First-principles data

Al$_3$B$_2$N$_3$P$_2$ (R3m) by SCAN -> density of states within about 0.2 eV of the Fermi level 0.095 states/eV per atom
V4AgAuS8 (Cm) by r²SCAN -> density of states within about 0.4 eV of the Fermi level 0.576 states/eV per atom
zirconium monotelluride (P6$_3$mc) by SCAN -> volume 28 Å³ per atom [experiment: ZrTe (P-6m2): volume = 23.68 Å³/atom (diffraction)]
F$_6$GeLiRb (P312) by SevenNet-l3i5 (machine-learned potential) -> lowest optical phonon at the zone centre (negative if imaginary) 68.51 cm⁻¹
NPdV$_3$ (Pm$\bar{3}$m) by HSE06 -> calculated band gap 0.0 eV
Ga$_4$LaMg (P6/mmm) by LAK -> energy of formation -0.5 eV per atom
CdHg$_3$Te$_8$Zn$_4$ (P3m1) by SOGGA -> energy of formation -0.2 eV per atom
AuSbZn (P6$_3$mc) by HSE06 (remark: doubtful: it includes the strain energy of another functional's geometry) -> energy of formation 0.0 eV per atom
Ge$_6$Ir$_7$Zr$_4$ (Im$\bar{3}$m) by r²SCAN -> energy of formation -0.9 eV per atom
AuZn2Pd (P4/mmm) by PBEsol -> energy of formation -0.4 eV per atom
Cs$_3$I$_2$ORb (Immm) by HSE06 -> volume 46 Å³ per atom
Ag$_2$Ni$_5$Sn (I4/mmm), on the lattice of Ni5Cu2Sn by r²SCAN -> density of states within about 0.2 eV of the Fermi level 0.837 states/eV per atom
FeS$_3$U (Cmcm), +2.4% uniaxial strain along [001], other dimensions held by r²SCAN (remark: doubtful: it relaxed to a cell whose proportions differ from the given one's by over 8%) -> net moment 1.2 μB per atom
silver(I) dicyanamide (Pnma), at 6 GPa by PBEsol -> hole mass (harmonic mean over directions) 1.619 m_e
rocksaline MgN$_2$W by PBEsol -> energy of formation -1.1 eV per atom
Ag$_4$CuIn$_3$ (P3m1) by HSE06 -> density of states within about 0.2 eV of the Fermi level 0.230 states/eV per atom
Mn$_6$N$_2$SnZn (P4/mmm), +1% uniaxial strain along [100] by PBEsol -> volume 11 Å³ per atom
Hg$_2$MgTe$_4$Zn (I$\bar{4}$2m) by optB88-vdW -> lowest optical phonon at the zone centre (negative if imaginary) 27.69 cm⁻¹
Li$_3$NbS$_2$Se$_2$ (Cmm2) by HSE06 -> volume 29 Å³ per atom
CPbSiSn (Pmm2) by LDA (remark: doubtful: it includes the strain energy of another functional's geometry) -> energy of formation 0.6 eV per atom
Au$_4$Mo (C2/m) by r²SCAN -> density of states within about 0.4 eV of the Fermi level 0.533 states/eV per atom, largest spin moment on one atom 2.166 μB
Cu$_4$Mn$_5$Ni (P3m1) by r²SCAN (remark: not the ground state) -> net moment 2.0 μB per atom
AlCaCu$_2$ (R$\bar{3}$m) by r2SCAN+D4 -> density of states within about 0.2 eV of the Fermi level 0.406 states/eV per atom, mean Fermi velocity 7.785 10⁵ m/s
NaRhSe$_2$ (R$\bar{3}$m) by LDA -> mean electron mass 0.24 electron masses